Calculated properties

r2SCAN+rVV10 run on initially bare Si(111), with adatoms and rest atoms (2×2), after adsorbing 15.6 Cl per nm², removal of one surface atom as SiCl4(g), 1.53 nm² cell (remark: not checked against measurements; a rebuilt layer, which a real surface needn't reach; an upper bound) finished: ΔE_removal at the most favorable site found, with any ligands drawn from the surface = 1.27 eV
PBE0-D3(BJ)//ωB97X-D3(BJ) run on gas-phase dissociative ionization e⁻ + P(NEt2)2(OH) → P(NEt2)2⁺ + OH + 2 e⁻ (remark: not checked against measurements) finished: thermodynamic threshold (T = 0 K) = 9.28 eV
rev-vdW-DF2 run on the reaction Co(CO)2* → Co(CO)* + CO* on Al/Co-terminated CoAl(110) precovered with 6.6 Al(CH3) per nm², 0.91 nm² cell (remark: this method puts whole depositions too far uphill; the layer rearranges into a higher form than its reference, and a lower one may exist; an adsorbed state may be short-lived) finished: Δ_rE for separately adsorbed species = -0.83 eV
PBEsol run on layered hexagonal AlN alloyed with Zn and Ge (8.33% and 8.33% of the cation sublattice, respectively), flat layers imposed, fully relaxed, single Al40Zn4Ge4N48 SQS (remark: not checked against measurements) finished: lattice parameter a = 3.306 Å, lattice parameter c = 4.230 Å
r²SCAN run on amorphous InGaZnO_x (In/Ga/Zn molar ratio 1/3/6), In atom (bonded to 5 O; 3.54 Å from the defect) at an O vacancy (charge 0; the missing O was bonded to 1 Ga and 3 Zn; nearest metals Ga at 1.4 Å, Zn at 1.7 Å, Zn at 1.8 Å, Zn at 2.5 Å and Zn at 3.5 Å) (remark: not checked against measurements; a learned potential made the glass; with the core hole its sign may differ) finished: In 1s binding energy shift without final-state effects, relative to the In average in the defect-free film = -0.02 eV, initial-state indium 1s core-electron binding energy minus that of the same atom without the defect = 0.03 eV
RPBE on rescaled r2SCAN geometries run on molybdenum silicide MoSi2 in I4/mmm finished: E_form = -0.47 eV atom⁻¹ [experiment: formation enthalpy -131 kJ/mol (298 K, thermochemical tables)]
ωB97M-V/SMD//B3LYP-D4 run on aqueous HF etching step breaking the Si-O bond of Si(CH2CH2CF3)(CH3)2-OSiH3 (silylated oxide or low-k film cluster model), 3 additional explicit water molecules, 1 M etchant, associative mechanism (remark: this method missed its lab check; in ωB97M-V/SMD it lies below a neighboring minimum, so is no barrier from that side) finished: Gibbs free energy of the first transition state (Si-F bond formation and 2 H transfers) relative to the separated reactants at 25 °C = 103.1 kJ/mol, ΔG_TS2 (Si-O breaking + 2 H transfers, T = 25 °C, relative to the free reactants) = 102.1 kJ/mol
ωB97M-V with measured sublimation enthalpies and rev-vdW-DF2's formation energy of the solid run on reaction Ti(CH3)2Cp2(g) + Si2H6(g) → TiSi2(s) + 4 CH3CCH(g) + 3 H2(g) (remark: this method missed its lab check) finished: heat of reaction at 298 K (ΔH) = 4.65 eV
RPBE//rev-vdW-DF2 run on the reaction (CH3)2NNH2* → N(CH3)2* + NH2* on Ru(0001) precovered with 11.8 F per nm², 1.02 nm² cell (remark: the barrier may be too high, as the path starts above the reactants' lowest state; any barrier to entering the layer is left out) finished: apparent activation barrier, referenced to the gas-phase reactant = 1.57 eV
DD-PBE0 run on substitutional F at the O site in a-InGaZnO with In:Ga:Zn = 3:2:1, avg. over sites (remark: a learned potential made the glass; not checked against measurements; a lower hop is often missed; one hop doesn't show how mobile it is) finished: lowest single-hop migration barrier of F, charge +1 = 1.50 eV
LAK on r2SCAN geometries run on amorphous Ga-Zn oxide (Ga:Zn = 1:5), O atom (bonded to 1 Ga and 2 Zn; 2.96 Å from the defect) at interstitial H (charge +1; as a hydroxyl; nearest metals Zn at 2.3 Å, Zn at 2.4 Å, Zn at 2.4 Å, Ga at 2.6 Å and Zn at 3.1 Å) (remark: such values missed their lab check; a learned potential made the glass; includes a lasting rearrangement of the glass) finished: C_Q(¹⁷O) = 4.36 MHz
LAK with a full core hole on r2SCAN geometries run on amorphous InGaZnO_x (In/Ga/Zn molar ratio 10/1/1), O atom (neighbours In at 2.04 Å (which has 5 O), In at 2.07 Å (5 O), In at 2.10 Å (5 O)), quenched, defect-free, sample ID 4, 1 eV broadening applied, energy calibrant: measured ZnO peak (remark: such values missed their lab check; a learned potential made the glass) finished: leading-edge position of the O K-edge XAS at σ_abs = 0.25 Mb = 531.29 eV, O K-edge XAS intensity-weighted average energy (IWAE, 528–548 eV) = 538.18 eV, photon energy of the 1st of 3 absorption maxima at the oxygen K edge = 533.5 eV, photon energy of O K-edge absorption peak 2 of 3 = 535.9 eV, energy of the 3rd of 3 absorption maxima at the oxygen K edge = 543.4 eV
PBEsol ΔSCF on r2SCAN geometries run on W(001)/o-Hf0.5Zr0.5O2/W(001) capacitor, Hf atom (bonded to 1 H at 2.04 Å and 6 O at 2.06 to 2.26 Å; bonded to the added H; 2.9 Å into the orthorhombic Hf0.5Zr0.5O2 from the electrode's outer plane that the polarization points towards) at interstitial H (1.4 Å outside the electrode's outer plane that the polarization points towards) in a stack (remark: atoms' shifts narrowly missed their lab check; one small model of the interface; a final state screened by an electron from the metal, up to 1 eV under the poorly screened one; the oxide's binding energies are probably too high) finished: Hf 4f binding energy relative to gas-phase HfF4 (solid referenced to the Fermi level, gas to the vacuum level) = -8.81 eV
PBEsol on rescaled r2SCAN geometries run on Ni-Al compound Ni2Al3 in P-3m1, suspended 0.47 nm diameter [10-10]-oriented nanowire, wire stoichiometry Al5Ni4, 9 atoms in the 1D unit cell, temperature 300 K, axial current flow (remark: not checked against measurements; partly reconstructed from the ideal cut; functionals differ widely on its moments; its moments gain little, and may vanish with more k-points) finished: ballistic conductance = 3.14 G₀, conductance per unit cross-section in the ballistic limit = 1.39 ×10¹⁵ S/m², conductance per unit cross section relative to bulk in the ballistic limit = 2.30, conductivity ratio σ/σ_bulk assuming equal, constant relaxation times = 1.46
r2SCAN on r2SCAN+rVV10 geometries run on hydrogenated amorphous SiC with 42 atomic percent hydrogen (simulated as Si40C44H60), reaction Si-C + CH3OH → Si-OCH3 + H-C of one molecule with one Si-C bond, at one 1.88 Å bond picked as typical, with the attacked Si bonded to 3 C and 1 Si, and the leaving C to 2 H and 2 Si at angles of 101°, 113° and 116° to the bond (remark: barely checked against measurements; the glass is a bond-switching model; probably about 0.2 eV too low, to judge by coupled cluster on molecules) finished: reaction barrier measured from the free molecule and the empty glass = 3.31 eV, barrier to reaction from the molecule's energetically most favourable state beside the bond = 2.95 eV
LAK on r2SCAN geometries run on amorphous In-Ga-Zn oxide (In:Ga:Zn = 3:1:1), Ga atom (neighbours O at 1.88, 1.99, 2.03 and 2.06 Å; H at 1.58 Å; nearest metal Zn at 2.92 Å; 1.58 Å from the defect) at an O vacancy holding one H (charge +1; as H on metal; the missing O was bonded to 1 In and 2 Ga; nearest metals Ga at 1.9 Å, Ga at 2.2 Å, In at 2.8 Å, In at 3.4 Å and In at 3.5 Å) (remark: such values missed their lab check; a learned potential made the glass) finished: C_Q (e²qQ/h) of ⁷¹Ga = -32.2 MHz, asymmetry η_Q of the quadrupole coupling tensor = 0.42
harmonic transition-state theory on RPBE//rev-vdW-DF2 run on reaction MoCp2Cl2* → MoCpCl2* + (Cp)* on Mo(110) precovered with 11.4 H per nm², surface cell area 1.75 nm² (remark: any barrier to entering the layer is left out; DFT didn't follow the whole path; may be too fast, as any rise to the separated fragments isn't counted) finished: log10 of the reactive uptake coefficient at 300 °C, excluding site blocking by the layer = -14.2
CCSD(T)//ωB97X-D3(BJ) run on gas-phase ion-pair formation e⁻ + GaBr3(OMe2) → GaBr2(OMe2)⁺ + Br⁻ + e⁻ (remark: not checked against measurements) finished: thermodynamic threshold (T = 0 K) = 6.95 eV
r2SCAN+rVV10 run on a single Ti adatom on Ir(111) under 3% of biaxial compression finished: nearest-neighbor Ir distance at the lowest-energy site = 2.37 Å, vertical adatom height in the most favourable adsorption site, referenced to the clean surface's outermost atom = 1.88 Å, q_Bader at the most stable adsorption site = 1.34 e, unsigned Hirshfeld spin moment of the adatom in its ground-state adsorption site = 0.00 μB, energy in the hcp hollow less that in the fcc hollow = -0.172 eV
RPBE run on diffusion of the pair of substitutional Zn and a vacancy on Si sites along the coincidence interface of tetragonal MoSi2(110) with Ti-terminated TiN(111), coincidence-site match of 4:9 surface cells, θ = 0.1°, TiN strain 0.9%, 0.6% (remark: the same calculation in r2SCAN missed its lab check; an idealized interface) finished: migration energy along [-111] = 1.87 eV, E_m (in-plane, ⊥ [-111]) = 1.87 eV, lowest activation energy for migration along the boundary minus that in the bulk = 1.29 eV
r²SCAN run on wurtzite AlN in P63mc, B on Al's site next to Y on Al's site, in its lowest form at each charge (remark: not checked against measurements) finished: charge-state -1 relaxation volume, Fermi level pinned to the valence band edge = 8.7 Å^3, relaxation volume of the defect with charge -1, electron chemical potential at the CBM = 2.0 Å^3, ∂E^f/∂ε_biax, (001) plane, tensile ε > 0, q = -1, E_F = VBM = -416 meV/%, rate of change of the formation energy with uniaxial-stress tensile strain along [100], q = -1, Fermi energy at the valence band edge, lowest value over orientations = -208 meV/%, upper limit over orientations of the formation energy vs. tensile strain slope, uniaxial stress along [100], charge -1, Fermi energy at the valence band edge = -29 meV/%
r²SCAN run on amorphous InGaZnO_x (In/Ga/Zn molar ratio 1/2/1), O atom (bonded to 1 In, 2 Ga and 1 Zn at 1.88 to 2.26 Å), undefected host, quenched structure no. 7 (remark: such values missed their lab check; a learned potential made the glass) finished: C_Q(¹⁷O) = 3.26 MHz, asymmetry η_Q of the quadrupole coupling tensor = 0.44
r²SCAN run on polar orthorhombic (Pca21) HfO2 with Al on 3.12% of the cation sites, Sc on 3.12% of the cation sites and compensating vacancies on 1.56% of the O sites, stress-free, one quasi-random Hf30AlScO63 cell (remark: not checked against measurements) finished: VRH bulk modulus = 207 GPa, isotropic aggregate shear modulus, (G_V + G_R)/2 = 108 GPa
PBEsol run on Ir-Al compound IrAl in Pm-3m, random substitution of aluminum by magnesium, 50% of Al sites, equivalent to 25.0 per 100 total lattice sites finished: density of states at the Fermi level = 0.25 states/(eV atom)
RPBE//rev-vdW-DF2 run on the reaction Ru(EtCp)2* → Ru(cyclo[C(CH2CH2)CHCHCHCH])(EtCp)* + H* on Al/Ru-terminated RuAl(110) (remark: the reactant is unbound in this method, so this means little) finished: E_TS − E_IS, with the adsorbed reactant as initial state = 1.01 eV
r2SCAN-D4//rev-vdW-DF2 run on solid V2(OiPr)8, molecular solid, space group: P-1, formula units per primitive cell: 1 (remark: the same calculation in rev-vdW-DF2 missed its lab check on differences between like compounds; melting and decomposition are ignored; this method overstates metal-organics' vapor pressures, on average over tenfold) finished: decadic logarithm of the saturation pressure p_sat in Pa at 0 °C = -0.2, decadic logarithm of the saturation pressure p_sat in Pa at 25 °C = 1.5, decadic logarithm of the saturation pressure p_sat in Pa at 50 °C = 3.0, decadic logarithm of the saturation pressure p_sat in Pa at 100 °C = 5.4, T_sub(P_vap = 1 Torr) = 307 K
HSE06-D3//r2SCAN+rVV10 run on octafluorocyclobutane adsorbed on hydroxylated rutile SnO2(110), with 4.7 terminal OH and 4.7 bridging OH per nm², adsorbed without dissociation, 0.78/nm² (remark: not checked against measurements; depends on the slab's thickness) finished: energy of adsorption, negative when adsorption is favorable = -0.33 eV
PBEsol on HSE06 geometries run on 4H-SiC, N–S complex (N_C–S_C), 4H polytype, charge 0, spin 1/2, on the hexagonal site of C and the quasi-cubic site of C, about Cs symmetry, nucleus: C with 4 Si at 1.88 to 1.89 Å, 3.56 Å from the atom with the most spin, mean of 2 alike (remark: probably depends on the cell's size) finished: ¹³C isotropic hyperfine parameter a_iso = 32.6 MHz, anisotropic ¹³C HFC A_aniso (A∥ = A_iso + 2A_aniso) = 0.23 MHz, N↑ − N↓ in the atom's Voronoi cell = 0.007 electrons
TASK on r2SCAN geometries run on Si3Ge (P-4m2) with a substitutional Tl concentration of 3.8×10²⁰/cm³ (3.12% of Ge lattice sites), chemically ordered alloy, periodic neutral impurities, r2SCAN lattice of the undoped host, spin-orbit coupling neglected (remark: the same calculation in HSE06 missed its lab check) finished: calculated hole-induced band gap change in the pristine host (jellium model, equal carrier density) = 0.008 eV, Drude effective mass of the pure host with as many valence-band holes on a homogeneous negative background = 0.295 m0, unscreened plasma energy of the undoped host at the same hole concentration with a jellium background = 1.33 eV
PBEsol ΔSCF on r2SCAN+rVV10 geometries run on hydroxylated α-Al2O3(0001), with 15.3 bridging OH per nm², Zr atom (in C9H24N3Zr; bonded to 3 N, and to 3 O of the surface) of the adsorbed product of the step O-H* + Zr(NEtMe)4 → O-Zr(NEtMe)3* + HNEtMe, coverage 0.73 per nm² (remark: its lab check passed, but had no case like this; its calibration, in a metal, may not carry over; the product may have lower forms; less sure for a transition metal in a compound) finished: E_B(Zr 3d5/2) (adsorbate-free surface E_vac = 0, calibrated to one experimental line) = 184.10 eV
rev-vdW-DF2 run on β-Si3N4(0001) with 6.0 NH2 and 6.0 NH per nm², band of the antisymmetric N-H stretch of hydrogen-bonded NH2 bonded to Si (mixed with the antisymmetric N-H stretch of weakly hydrogen-bonded NH2 bonded to Si; one mode per cell) at the reacting site after the step Ru(dmbd)(CO)3 → Ru(dmbd)(CO)2* + CO (dmbd = 2,3-dimethylbutadiene), 1.5 nm² cell (remark: the product may have lower forms) finished: average bond length for the stretching mode = 1.018 Å
HSE06 on r2SCAN geometries run on In-Zn-O in the amorphous phase (In:Zn at. ratio 2:1), Zn atom (bonded to 4 O; 3.42 Å from the defect) at interstitial H (charge -1; as a hydroxyl; nearest metals Zn at 2.3 Å, In at 2.5 Å, In at 2.7 Å, In at 2.8 Å and In at 2.9 Å) (remark: such values missed their lab check; a learned potential made the glass; it may ionize in a larger cell; metals trap two of the electrons, and in HSE06 such forms are almost never as stable as charge +1) finished: ⁶⁷Zn NQCC (C_Q) = 25.2 MHz